bismuth (space group No. 194); GGA-PBE; density: 10.95 g/cm³; mean distance to the nearest neighbour: 3.485 Å; lattice constant a: 3.485 Å; lattice constant c: 6.027 Å; shortest distance from Bi to another atom: 3.485 Å [measured: Bi (trigonal, R-3m): density = 9.75 g/cm³ (298 K)]
cubic BaTiO3 (space group Pm-3m), -1.5% uniaxial strain along [111]; rigid-ion Morse (force field); volume: 13 Å³/atom [measured: unstrained BaTiO3 (Pm-3m): volume = 12.87 Å³/atom (diffraction)]
TaCo₃Li₂O₈ (space group No. 166); r2SCAN meta-GGA; theoretical band gap: 1.8 eV
Al₈Cu₂PtRu (space group No. 21); GGA-PBEsol; formation energy: -0.4 eV/atom
Ga₃Mo₂Hf₃ (space group No. 193); DFT-LDA; volume: 17 Å³/atom
Al₂FeLa₃O₉ (space group No. 65), ε_biax = +3% in the (001) plane; GGA-PBEsol; volume: 11 Å³/atom
alpha-SnO (space group P4/nmm), +1.5% biaxial strain in the (001) plane; PBEsol+D3(BJ); theoretical smallest direct gap: 1.775 eV [measured: unstrained SnO (P4/nmm): smallest direct gap = 2.5 eV]
α-tin monosulfide; r2SCAN+rVV10; theoretical band gap: 1.0 eV [measured: band gap = 1.1 eV]